Task: estimate the r²SCAN result for Ru<sub>2</sub>Ac<sub>3</sub>O<sub>10</sub> in C2/m, monoclinic.
Answer: volume 14 Å³/atom

Q: What does r²SCAN give for Ga<sub>3</sub>Pd<sub>2</sub>Ba<sub>2</sub> in C2/m, monoclinic?
A: The volume is 24 Å³/atom.

Q: What does r²SCAN give for Zn<sub>4</sub>Pt<sub>2</sub>Ir in Cmmm, orthorhombic?
A: The volume is 15 Å³/atom.

Task: estimate the r2SCAN+U+rVV10 result for MoKH<sub>2</sub>Cl<sub>8</sub> in P-1, triclinic.
Answer: volume 26 Å³/atom

Q: What does r2SCAN+rVV10 give for PaLaRb<sub>2</sub>Se<sub>4</sub> in P2/m, monoclinic?
A: The volume is 32 Å³/atom.

Task: estimate the r²SCAN result for AlNi<sub>7</sub>As<sub>2</sub>Te<sub>2</sub> in I4/mmm, tetragonal.
Answer: volume 15 Å³/atom

Task: estimate the r²SCAN result for K<sub>4</sub>O<sub>12</sub>Br in Im-3, cubic.
Answer: volume 17 Å³/atom

Q: What does r²SCAN give for Sn<sub>2</sub>PtPdSr in P4/nmm, tetragonal?
A: The volume is 23 Å³/atom.

Q: What does r2SCAN+U+rVV10 give for CrAg<sub>2</sub>Cl<sub>6</sub> in P-1, triclinic?
A: The volume is 23 Å³/atom.

Task: estimate the r²SCAN result for BiZnY<sub>4</sub> in F-43m, cubic.
Answer: volume 29 Å³/atom

Q: What does r2SCAN+rVV10 give for C<sub>10</sub>H<sub>11</sub>N<sub>3</sub>O in Cc, monoclinic?
A: The volume is 9 Å³/atom.

Task: estimate the r²SCAN result for PbMgRbCs in P2<sub>1</sub>/m, monoclinic.
Answer: volume 47 Å³/atom

Q: What does r²SCAN give for potassium hexafluorocuprate(III) in P2<sub>1</sub>/c, monoclinic?
A: The volume is 16 Å³/atom.

Q: What does r2SCAN+rVV10 give for Ba4Sb2O in I4mm?
A: The volume is 36 Å³/atom.
Experimentally, Ba4Sb2O (I4/mmm) has a volume of 33.55 Å³/atom (diffraction).

Task: estimate the r2SCAN+rVV10 result for GaRb<sub>2</sub>Sb<sub>2</sub> in Pnma, orthorhombic.
Answer: volume 38 Å³/atom
Experimentally, it has a volume of 38.61 Å³/atom (diffraction).

Q: What does r²SCAN give for Rh<sub>2</sub>Hf<sub>3</sub>C<sub>2</sub> in I4/mmm, tetragonal?
A: The volume is 14 Å³/atom.

Task: estimate the r2SCAN+U result for Rb2NaCeCl6 in Fm-3m.
Answer: volume 32 Å³/atom

Task: estimate the r²SCAN result for CaBe2Ge2-type TbIr2Si2.
Answer: volume 17 Å³/atom
Measurements on TbIr2Si2 (I4/mmm) find a volume of 16.22 Å³/atom (diffraction).

Task: estimate the r2SCAN+rVV10 result for BiSr<sub>3</sub>N in P6<sub>3</sub>/mmc, hexagonal.
Answer: volume 29 Å³/atom

Task: estimate the r2SCAN+rVV10 result for PmCl<sub>2</sub>F in R3m, rhombohedral.
Answer: volume 22 Å³/atom

Q: What does r2SCAN+U give for Np<sub>2</sub>O<sub>2</sub>Br<sub>5</sub> in C2/m, monoclinic?
A: The volume is 30 Å³/atom.

Q: What does r2SCAN+U give for AcCoIrO6 in P312?
A: The volume is 13 Å³/atom.

Q: What does r2SCAN+rVV10 give for AuTeSe<sub>4</sub> in C2/m, monoclinic?
A: The volume is 26 Å³/atom.

Task: estimate the r²SCAN result for AgZrHf in I4mm, tetragonal.
Answer: volume 21 Å³/atom

Q: What does r²SCAN give for Sr2Au6ZnSn in C2/m?
A: The volume is 24 Å³/atom.

Q: What does r²SCAN give for SmKP<sub>2</sub>S<sub>7</sub> in P2<sub>1</sub>/c, monoclinic?
A: The volume is 25 Å³/atom.
Experimentally, it has a volume of 24.03 Å³/atom (diffraction).

Q: What does r²SCAN give for Ta4Rh in I4/m?
A: The volume is 17 Å³/atom.

Q: What does r²SCAN give for AuCu<sub>2</sub> in Pnma, orthorhombic?
A: The volume is 14 Å³/atom.

Task: estimate the r2SCAN+U result for MnCeSr<sub>2</sub>O<sub>6</sub> in P2<sub>1</sub>/c, monoclinic.
Answer: volume 13 Å³/atom

Q: What does r²SCAN give for Sn<sub>3</sub>Sr<sub>7</sub>N<sub>2</sub> in Cmmm, orthorhombic?
A: The volume is 29 Å³/atom.

Q: What does r2SCAN+rVV10 give for PbRb<sub>2</sub>SbH in P2<sub>1</sub>/m, monoclinic?
A: The volume is 39 Å³/atom.

Task: estimate the r²SCAN result for Al<sub>9</sub>KO<sub>14</sub> in P2<sub>1</sub>/c, monoclinic.
Answer: volume 11 Å³/atom
In the lab, it shows a volume of 10.78 Å³/atom (298 K, diffraction).